Hf2ZrTi3N6 (C2/m)
functional: HSE03+SOC
density of states within about 0.4 eV of the Fermi energy: 0.333 states/eV per atom

ZrO2 (Pca2_1), +1% (010) biaxial strain, out-of-plane dimension fixed
functional: DFT-PBEsol
calculated minimum direct energy gap: 3.931 eV
measured: unstrained ZrO2 (monoclinic, P21/c): smallest direct gap 5.3 eV (electron energy loss spectroscopy)

Co2NiAl3 (C2/m)
functional: PET-OMat-S (machine-learned potential)
modulus of rigidity (Hill average): 70.80 GPa
Young's modulus (Voigt–Reuss–Hill average): 183.8 GPa
Poisson's ratio (Voigt–Reuss–Hill average): 0.298
isotropic aggregate VP: 6.486 km s⁻¹
transverse sound velocity vt of the polycrystalline aggregate: 3.479 km s⁻¹
θD from elastic constants: 502.7 K

CaMgSe2 (C2/m)
functional: DFT-r2SCAN
direction-averaged hole mass mh (harmonic mean): 0.447 m0
maximum zone-centre phonon frequency ω_max of the modelled cell: 286.4 cm-1

GaB2N2P (I-4m2), ε_biax = -1.2% in the (001) plane
functional: DFT-PBEsol
lowest optical phonon frequency at Γ (imaginary shown as negative): 221.9 cm-1
average lattice thermal conductivity at room temperature: 67.95 W/(m K)
phonon thermal conductivity perpendicular to the c-axis at room temperature: 80.71 W/(m K)
average lattice thermal conductivity of the isotopically pure crystal at room temperature: 72.88 W/(m K)

Hf2VIrO8 (Cmm2)
functional: DFT-PBEsol
density of states within about 0.4 eV of the Fermi energy: 0.196 states/eV per atom
modulus of rigidity (Hill average): 92.97 GPa
Young's modulus (Voigt–Reuss–Hill average): 247.3 GPa
Poisson's ratio (Voigt–Reuss–Hill average): 0.330
isotropic aggregate VP: 6.392 km s⁻¹
transverse sound velocity vt of the polycrystalline aggregate: 3.220 km s⁻¹

CoRuAu2 (I-4m2)
functional: DFT-HSE06
calculated Eg: 0.00 eV

InGa3Te2S2 (P3m1)
functional: vdW-DF3-opt1
B0: 29 GPa

BaCdOPo (P6_3mc), +2.25% (10-10) biaxial strain, out-of-plane dimension fixed
functional: DFT-r2SCAN
E_strain: 7.423 meV/atom
avg. in-plane stress (+ = tension): 1.672 GPa

Co2GaGe (Fm-3m)
functional: HSEsol
density of states within about 0.2 eV of the Fermi energy: 0.247 states/eV per atom
spin polarisation in the vicinity of the Fermi level: 3.00 %
modulus of rigidity (Hill average): 61.26 GPa
Young's modulus (Voigt–Reuss–Hill average): 164.8 GPa
elastic stiffness coefficient c11: 278.0 GPa
elastic stiffness coefficient c12: 127.2 GPa

AgCu2Al2 (P3m1)
functional: PET-MAD-S 1.6 (machine-learned potential)
remark: without LO-TO splitting
maximum zone-center phonon frequency (no LO-TO splitting): 343 cm-1

Hf2N2S (Immm)
functional: DSH
calculated Eg: 3.43 eV